Calculated properties

Compound & Symmetry & System & Method & Remark & Calculated band gap [eV] & measured \\
\hline
Ga7AlN8 & Cm & at 4 GPa & r2SCAN & - & 2.69 & - \\
AuS2Cl & C2221 & on the lattice of AuS2Br & DD-r²SCANH & - & 2.13 & - \\
NiRuIrMgC & Pmmm, no. 47 & - & PBEsol & - & 0.00 & - \\
Ag6AsPSe8 & Pm & - & evGW@r²SCAN & doubtful: the cells may differ in a second way, such as a distortion that only some of them made, so their differences needn't come from the stated change & 1.23 & - \\
Rb2KAg3Sb2 & R-3m & under biaxial strain of +2% in the (10-10) plane, other dimensions fixed & r2SCAN & - & 1.62 & - \\
C$_4$GeSi$_7$ & P3m1, no. 156 & - & HSE06 & - & 0.00 & - \\
SnInNiPd & P4mm, no. 99 & -1.2% [001] uniaxial strain & vdW-DF2 & - & 0.00 & - \\
Cr3Co7 & C2/m & - & r2SCAN & - & 0.00 & - \\
WRu$_3$Ge$_4$ & R3, no. 146 & - & HSE06 & - & 0.00 & - \\
C7H5N & Pc & - & HISS & - & 4.98 & - \\
SnSi$_3$Sb$_4$S$_4$ & P1, no. 1 & - & HSE06+D3(BJ) & - & 0.87 & - \\
NaCs$_2$NF$_6$ & Fm$\bar{3}$m, no. 225 & under 6 GPa & WC & - & 2.95 & - \\
Al5Sb3Te3 & Pmm2 & +0.5% biaxial strain in the (001) plane & HSE06 & - & 1.47 & - \\
SnSi$_2$O$_6$ & C222, no. 21 & ε$_{biax}$ = +2.4% in the (001) plane & rev-vdW-DF2 & - & 3.34 & - \\
GaTi$_3$N$_2$ & P6$_3$/mmc, no. 194 & - & HISS & - & 0.00 & - \\
SnPt$_4$Zr$_4$GeSi$_2$ & Pm, no. 6 & +2.4% [001] uniaxial strain & HSE06 & - & 1.40 & - \\
Re$_2$WS$_2$Se$_2$Te$_2$ & P3m1, no. 156 & - & HSE06 & - & 0.00 & - \\
CuMoTi$_6$ & Pmmm, no. 47 & - & HISS & - & 0.00 & - \\
C$_7$H$_5$Br$_2$NO$_2$ & P$\bar{1}$, no. 2 & -3% [001] uniaxial strain & rVV10 & - & 2.61 & - \\
Pt3In & I4/mmm & +0.8% uniaxial strain along [110] & r2SCAN & - & 0.00 & unstrained Pt3In (Cu3Au type, Pm-3m): band gap = 0 eV (a metal, no gap) \\
C$_6$H$_2$Al$_2$Cl$_2$O$_4$ & P$\bar{1}$, no. 2 & - & HSE06+D3 & - & 3.49 & - \\
Cd2Sn2SiO8 & C2/m & - & HSE06 & - & 2.63 & - \\
Ti5Pt & Cmmm & +1% uniaxial strain along [010] & r2SCAN & - & 0.00 & - \\
NiLaSi & I4$_1$md, no. 109 & with the lattice vectors of SmNiSi & HISS & - & 0.00 & unstrained NiLaSi (I41md): band gap = 0 eV (a metal, no gap) \\
In$_3$AsS$_3$ & Cm, no. 8 & - & v2-sregTM & - & 0.57 & - \\
AuRuBa$_4$ & C2/m, no. 12 & - & HSE06 & - & 0.00 & - \\
In3Al2As2Sb3 & Cm & -1% biaxial strain in the (001) plane & r2SCAN & - & 0.52 & - \\
ZnTi$_2$N & P6$_3$/mmc, no. 194 & +2.25% [0001]/[11$\bar{2}$0] shear strain & r²SCAN+rVV10 & - & 0.00 & - \\
TaNb2MoS8 & P-6m2 & +1.5% uniaxial strain along [1-100] & rev-vdW-DF2 & - & 0.00 & - \\
Zn5Te2SSe2 & P1 & P1 order with 61% unlike pairs & PBEsol & - & 1.26 & - \\
silver gallium selenide & P4$_2$/m, no. 84 & with the lattice vectors of AuGaSe$_2$ & HSE06 & - & 3.42 & unstrained AgGaSe2 (I-42d): band gap = 1.83 eV (direct) \\
GaZnAgIr & F$\bar{4}$3m, no. 216 & - & LDA & - & 0.00 & - \\